DFT results

Calculations on Aurivillius-phase Bi2W2O9 (space group Pbcn, #60) with r²SCAN yield an electronic permittivity of 5.58, an ionic permittivity of 34.9, a refractive index of 2.36, a birefringence of 0.117, a reflectance below the gap of 0.164 and an electronic polarisability of 25.5 Å³ per formula unit.
Calculations on monoclinic Ag2Cr2GeS6 (space group C2/m, #12) with r2SCAN and HSE06 yield an electronic permittivity of 6.82, an ionic permittivity of 2.65, a refractive index of 2.61, a birefringence of 0.281, a reflectance below the gap of 0.199 and an electronic polarisability of 35.9 Å³ per formula unit.
With HSE, we obtain for apatite-type NaSr3Gd(PO4)3F an electronic permittivity of 2.68, a refractive index of 1.64, a birefringence of 0.027, a reflectance below the gap of 0.058 and an electronic polarisability of 24.2 Å³ per formula unit.
Calculations on Zn3MnSe4 (space group I-42m) with HSE yield an electronic permittivity of 5.85, a refractive index of 2.42, a birefringence of 0.001, a reflectance below the gap of 0.172 and an electronic polarisability of 27.6 Å³ per formula unit.
Calculations on half-Heusler LuNiBi with r²SCAN yield an electronic permittivity of 21.4, an ionic permittivity of 2.86, a refractive index of 4.62, a birefringence of 0.000, a reflectance below the gap of 0.415 and an electronic polarisability of 13.3 Å³ per formula unit.
Calculations on triclinic aluminum tungsten oxide (AlW3O8) (space group P-1, #2) with HSE yield an electronic permittivity of 7.83, a refractive index of 2.80, a birefringence of 0.327, a reflectance below the gap of 0.224 and an electronic polarisability of 21.3 Å³ per formula unit.
Calculations on cubic Na4Ga3Si3O12Cl (space group P-43n, #218) with r²SCAN yield an electronic permittivity of 2.34, an ionic permittivity of 2.81, a refractive index of 1.53, a birefringence of 0.000, a reflectance below the gap of 0.044 and an electronic polarisability of 26.4 Å³ per formula unit.
With HSE, we obtain for CuZnNiF6 (space group P42nm) an electronic permittivity of 2.44, a refractive index of 1.56, a birefringence of 0.013, a reflectance below the gap of 0.048 and an electronic polarisability of 7.82 Å³ per formula unit.
With r2SCAN and r2SCAN+rVV10, we obtain for monoclinic barium aluminum arsenide (BaAl2As2) (space group P2_1/c, #14) an electronic permittivity of 10.1, an ionic permittivity of 7.07, a refractive index of 3.18, a birefringence of 0.305, a reflectance below the gap of 0.271 and an electronic polarisability of 23.2 Å³ per formula unit.
With r2SCAN and r2SCAN+rVV10, we obtain for hexagonal tungsten molybdenum selenide (W7MoSe16) (space group P-6m2, #187) an electronic permittivity of 11.9, an ionic permittivity of 0.16, a refractive index of 3.44, a birefringence of 1.298, a reflectance below the gap of 0.302 and an electronic polarisability of 92.8 Å³ per formula unit.
When Mg2P2O7 (P21/c) is measured, the refractive index is 1.602. With r²SCAN, we obtain for α-Mg2P2O7 (space group P21/c) an electronic permittivity of 2.59, an ionic permittivity of 3.94, a refractive index of 1.61, a birefringence of 0.018, a reflectance below the gap of 0.055 and an electronic polarisability of 9.91 Å³ per formula unit.
Experiment gives LiFePO4 (Pnma) a refractive index of 1.702 (triphylite, at 589 nm, greatest principal value) and a size of the birefringence of 0.007 (triphylite, at 589 nm). Calculations on orthorhombic LiFePO4 (space group Pnma, #62) with HSE yield an electronic permittivity of 2.92, a refractive index of 1.71, a birefringence of 0.011, a reflectance below the gap of 0.068 and an electronic polarisability of 6.76 Å³ per formula unit.
With HSE, we obtain for MgGaAlO4 (space group P4122) an electronic permittivity of 3.16, a refractive index of 1.78, a birefringence of 0.001, a reflectance below the gap of 0.078 and an electronic polarisability of 6.74 Å³ per formula unit.
With r2SCAN and HSE06, we obtain for triclinic K2Cu3(SeO3)4 (space group P-1, #2) an electronic permittivity of 3.21, an ionic permittivity of 4.39, a refractive index of 1.79, a birefringence of 0.158, a reflectance below the gap of 0.080 and an electronic polarisability of 31.3 Å³ per formula unit.
Calculations on tetragonal Pr2Be2GeO7 (space group P-42_1m, #113) with HSE yield an electronic permittivity of 3.48, a refractive index of 1.87, a birefringence of 0.042, a reflectance below the gap of 0.091 and an electronic polarisability of 15.5 Å³ per formula unit.
With HSE, we obtain for monoclinic K3Gd(PO4)2 (space group P2_1/m, #11) an electronic permittivity of 2.65, a refractive index of 1.63, a birefringence of 0.042, a reflectance below the gap of 0.057 and an electronic polarisability of 16.7 Å³ per formula unit.
With HSE, we obtain for orthorhombic strontium gallium ruthenium oxide (Sr4GaRuO8) (space group Cmmm, #65) an electronic permittivity of 4.39, a refractive index of 2.10, a birefringence of 0.072, a reflectance below the gap of 0.125 and an electronic polarisability of 24.1 Å³ per formula unit.
Calculations on monoclinic rubidium lithium molybdenum oxide (RbLiMoO4) (space group Cc, #9) with HSE yield an electronic permittivity of 2.48, a refractive index of 1.57, a birefringence of 0.006, a reflectance below the gap of 0.050 and an electronic polarisability of 10.2 Å³ per formula unit.
Calculations on h-MnInO3 (space group P6_3cm, #185) with HSE yield an electronic permittivity of 4.90, a refractive index of 2.21, a birefringence of 0.105, a reflectance below the gap of 0.143 and an electronic polarisability of 7.82 Å³ per formula unit.
With r²SCAN, we obtain for tetragonal gallium molybdenum oxide (Ga2MoO6) (space group P4_2/mnm, #136) an electronic permittivity of 5.99, an ionic permittivity of 42.5, a refractive index of 2.45, a birefringence of 0.161, a reflectance below the gap of 0.176 and an electronic polarisability of 13.8 Å³ per formula unit.
Calculations on triclinic silver platinum fluoride (AgPtF6) (space group P-1, #2) with HSE yield an electronic permittivity of 3.70, a refractive index of 1.92, a birefringence of 0.228, a reflectance below the gap of 0.100 and an electronic polarisability of 12.3 Å³ per formula unit.
With HSE, we obtain for tetragonal TaBO4 (space group I4_1/amd, #141) an electronic permittivity of 4.48, a refractive index of 2.12, a birefringence of 0.017, a reflectance below the gap of 0.128 and an electronic polarisability of 6.81 Å³ per formula unit.
With HSE, we obtain for monoclinic SrLaMnSbO6 (space group Pc, #7) an electronic permittivity of 4.02, a refractive index of 2.01, a birefringence of 0.018, a reflectance below the gap of 0.112 and an electronic polarisability of 15.9 Å³ per formula unit.
Calculations on Ba2FeGe2O7 (space group P-421m) with HSE yield an electronic permittivity of 3.04, a refractive index of 1.74, a birefringence of 0.002, a reflectance below the gap of 0.073 and an electronic polarisability of 19.2 Å³ per formula unit.
With r2SCAN+U and HSE06, we obtain for monoclinic lanthanum magnesium molybdenum oxide (La2MgMoO6) (space group P2_1/c, #14) an electronic permittivity of 4.60, an ionic permittivity of 18.8, a refractive index of 2.14, a birefringence of 0.024, a reflectance below the gap of 0.132 and an electronic polarisability of 16.6 Å³ per formula unit.
Calculations on BaAg2SnTe3S (space group P1) with HSE yield an electronic permittivity of 7.76, a refractive index of 2.78, a birefringence of 0.285, a reflectance below the gap of 0.222 and an electronic polarisability of 41.4 Å³ per formula unit.
As measured, BaBiO3 (C2/m) has an electronic permittivity of 7 (fit of reflectivity spectra). With HSE, we obtain for monoclinic BaBiO3 (space group C2/m, #12) an electronic permittivity of 6.98, a refractive index of 2.64, a birefringence of 0.084, a reflectance below the gap of 0.203 and an electronic polarisability of 13.2 Å³ per formula unit.
Experimentally, Ca3Be2(HPO4)2(PO4)2·4H2O (P-1) has a refractive index of 1.562 (parafransoletite, at 589 nm, least principal value). With HSE, we obtain for parafransoletite (Ca3Be2(HPO4)2(PO4)2·4H2O) an electronic permittivity of 2.46, a refractive index of 1.57, a birefringence of 0.028, a reflectance below the gap of 0.049 and an electronic polarisability of 29.8 Å³ per formula unit.
With r²SCAN, we obtain for cubic RbAu intermetallic (space group Pm-3m, #221) an electronic permittivity of 5.39, an ionic permittivity of 3.09, a refractive index of 2.32, a birefringence of 0.000, a reflectance below the gap of 0.158 and an electronic polarisability of 9.76 Å³ per formula unit.
With HSE, we obtain for triclinic C12H12Br2CdN2O2 (space group P-1, #2) an electronic permittivity of 3.24, a refractive index of 1.80, a birefringence of 0.316, a reflectance below the gap of 0.082 and an electronic polarisability of 32.0 Å³ per formula unit.
Calculations on gadolinium aluminum garnet (Gd3Al5O12) with GGA-PBEsol yield an electronic permittivity of 3.87, an ionic permittivity of 8.58, a refractive index of 1.97, a birefringence of 0.000, a reflectance below the gap of 0.106 and an electronic polarisability of 25.7 Å³ per formula unit.
Calculations on Mg2SeS (space group P-4m2) with HSE yield an electronic permittivity of 4.01, a refractive index of 2.00, a birefringence of 0.001, a reflectance below the gap of 0.111 and an electronic polarisability of 11.7 Å³ per formula unit.